Calculations on perovskite NaOsO$_3$ with r²SCAN+D4 yield an average volume per atom of 10.7 Å³ per atom.
With rev-vdW-DF2, we obtain for Zr3Al in Pm-3m an elastic tensor component C$_{33}$ of 152 GPa, an elastic tensor component C$_{44}$ of 76.3 GPa and an elastic tensor component C$_{66}$ of 76.3 GPa.
In experiments on SrSe (Fm-3m), the band gap is 3.81 eV (NaCl structure, 2 K, indirect, X-Gamma). With HSE06+D3, we obtain for NaCl-type strontium selenide a calculated band gap of 2.97 eV.
In the lab, CaAl2 (Fd-3m) shows a formation enthalpy of -100 kJ/mol, or -0.346 eV/atom. Calculations on C15 CaAl$_2$ in Fd$\bar{3}$m with rVV10 yield a heat of formation of -0.34 eV atom⁻¹.
In the lab, K3B6O10Cl (R3m) shows a volume of 12.91 Å³/atom (293 K, diffraction). Calculations on K$_3$B$_6$O$_{10}$Cl (KBOC) in R3m with r2SCAN meta-GGA yield an average volume per atom of 13.0 Å³ per atom.
Calculations on Zr5Ge3 in P63/mcm with optB86b-vdW yield a heat of formation of -0.84 eV atom⁻¹.
Calculations on PbVO$_2$(SeO$_3$)F in Pbca with HSE06, corrected for spin-orbit coupling yield a heat of formation of -1.68 eV atom⁻¹.
In experiments on BaNd2CuO5 (P4/mbm), the static permittivity is 22.1 (ceramic, microwave frequency). With r²SCAN, with HSE06's ε∞, we obtain for BaNd2CuO5 in P4/mbm a static ε$_r$ of 20.6.
Experimentally, BiSI (Pnma) has a volume of 29.62 Å³/atom (diffraction). With SCAN, we obtain for demicheleite-(I) (bismuth sulfoiodide) an average volume per atom of 32.1 Å³ per atom.
In the lab, HfCo (Pm-3m) shows a = 3.165 Å (primitive cubic, powder, mechanically alloyed). Calculations on B2 HfCo in Pm-3m with DFT (PBEsol) yield a cell length a of 3.109 Å.
In experiments on Cr3Ir (Pm-3n), the volume is 12.85 Å³/atom (diffraction). Calculations on A15 Cr$_3$Ir with r²SCAN+D4 yield an average volume per atom of 13.0 Å³ per atom.
When PbF2 (Fm-3m) is measured, the zone-centre TO phonon is 102 cm⁻¹ (fluorite, infrared-active F1u mode). Calculations on cubic lead fluoride with PBE+D3 yield a zone-centre transverse optical phonon frequency of 106 1/cm.
Calculations on Bi4O3(BO3)2 in P21/c with RPBE (remark: it relaxed far from the starting structure) yield a cell length a of 11.561 Å, a lattice parameter b of 6.937 Å, a lattice constant c of 11.616 Å and a β of 90.28 degrees.
Experimentally, PdGe (Pnma) has a volume of 15.75 Å³/atom (diffraction). With HSE06 hybrid DFT, we obtain for orthorhombic palladium monogermanide an average volume per atom of 16.0 Å³ per atom.
Measurements on CsPbI3 (Pnma) find a volume of 44.39 Å³/atom (293 K, diffraction). Calculations on γ-CsPbI3 in Pnma with RPBE yield an average volume per atom of 54.5 Å³ per atom.
Experiment gives NbCo3 (phase not stated) a formation enthalpy of -14.1 kcal/mol (298 K). With r²SCAN0, we obtain for NbCo$_3$ in P6$_3$mc a heat of formation of -0.06 eV atom⁻¹.
Experiment gives ZnAl2O4 (Fd-3m) a bulk modulus of 207 GPa (gahnite, spinel, 298 K, isothermal, K' fixed at 4, high-pressure X-ray diffraction). Calculations on ZnAl2O4 spinel in Fd-3m with r²SCAN+rVV10 yield a bulk elastic modulus of 216 GPa.
As measured, LiCl (Fm-3m) has a longitudinal speed of sound of 5.26 km/s (298 K), a transverse speed of sound of 3.052 km/s (rock salt, 295 K, Hill average of single-crystal constants, ultrasonic pulse) and a Debye temperature of 422 K (calorimetric, limit T to 0 K). Calculations on B1 lithium chloride with BEEF-vdW yield a longitudinal wave velocity v$_l$ of 5.43 km/s, a transverse sound velocity of 3.22 km/s and a θ$_D$ of 409 K.
Calculations on Ca$_3$Ga$_3$TaSi$_2$O$_{14}$ (CTGS) in P321 with DFT (PBE) yield a heat of formation of -2.64 eV atom⁻¹.
Experiment gives BaMgF4 (Cmc21) a volume of 14.47 Å³/atom (150 K, diffraction). With r²SCAN+D4, we obtain for BaMgF$_4$ (barium magnesium fluoride) in Cmc2$_1$ an average volume per atom of 14.4 Å³ per atom.
As measured, Lu (P63/mmc) has a C33 of 80.9 GPa (single crystal), a C44 of 26.79 GPa (hcp, single crystal, 300 K, adiabatic) and a C66 of 27.1 GPa (hcp, single crystal, 300.1 K). With BLYP, we obtain for hexagonal close-packed lutetium an elastic tensor component C$_{33}$ of 89.2 GPa, an elastic tensor component C$_{44}$ of 28.9 GPa and an elastic tensor component C$_{66}$ of 29.1 GPa.
In experiments on LaIr2 (Fd-3m), the volume is 18.92 Å³/atom (diffraction). With PBE+D3, we obtain for cubic Laves phase LaIr$_2$ an average volume per atom of 18.7 Å³ per atom.
In experiments on Na2SiO3 (Cmc21), a = 10.43, b = 6.02, c = 4.81 Å (diffraction, on the paper's own axes). With vdW-DF3-opt2, we obtain for Na$_2$SiO$_3$ (sodium metasilicate) in Cmc2$_1$ a cell length a of 10.549 Å, a lattice parameter b of 6.083 Å and a lattice constant c of 4.816 Å.
As measured, KH (Fm-3m) has a = 5.7 Å (B1). Calculations on KH (potassium hydride) in Fm$\bar{3}$m with DFT-LDA yield a cell length a of 5.470 Å.